Calculated properties

We ran PET-OMAD-S (machine-learned potential) on LaB2C2 (space group P4/mbm) and found that its mean atomic volume is 11.4 Å3/atom. Measurements on it find a volume of 11.55 Å³/atom (diffraction).
We ran PBE on CoPd2As (space group Pnma) and found that its mean atomic volume is 14.6 Å3/atom.